First-principles data

TiCrAs₂ [Pmc2₁, orthorhombic]; PET-OMat-S (machine-learned potential); mean atomic volume 16.9 Å³/atom
β-AgAlO₂, +1% uniaxial strain along [010]; r²SCAN; mean atomic volume 12.8 Å³/atom [measured: unstrained AgAlO2 (Pna21): volume = 12.73 Å³/atom (diffraction)]
Ba₅Mg [C2/m, monoclinic]; PET-OMat-S (machine-learned potential); mean atomic volume 56.7 Å³/atom
La₂HfRh₄Si₃ [P4̄m2, tetragonal]; PET-MAD-S 1.6 (machine-learned potential); mean atomic volume 18.3 Å³/atom
Na₂Li₂MgZnTe₄ [Cm, monoclinic], +1.2% uniaxial strain along [010]; r²SCAN; mean atomic volume 27.4 Å³/atom
MnAg6Pt2 [Immm], spins alternating (001) planes; GGA-PBEsol; mean atomic volume 15.9 Å³/atom
La₄CuO₇ [C2/m, monoclinic], at 5 GPa; GGA-PBEsol; mean atomic volume 14.3 Å³/atom
Mn₂Pb [P6̄2m, hexagonal]; MACE-MPA-0 (machine-learned potential); mean atomic volume 18.2 Å³/atom
cubic Hf3N4 [I-43d], +1.2% uniaxial strain along [111]; r²SCAN; mean atomic volume 10.8 Å³/atom [measured: unstrained Hf3N4 (I-43d): volume = 10.75 Å³/atom (diffraction)]
Nb₃Si [I4̄, tetragonal]; MACE-MPA-0 (machine-learned potential); mean atomic volume 17.1 Å³/atom [measured: Nb3Si (Pm-3m): volume = 18.79 Å³/atom (diffraction)]
Sn₃GeTe₄ [P2/c, monoclinic], +1.5% uniaxial strain along [001]; MACE-MPA-0 (machine-learned potential); mean atomic volume 31.5 Å³/atom
In₆PAs₂Sb₃ [P1, triclinic]; PET-MAD-S 1.6 (machine-learned potential); mean atomic volume 31.1 Å³/atom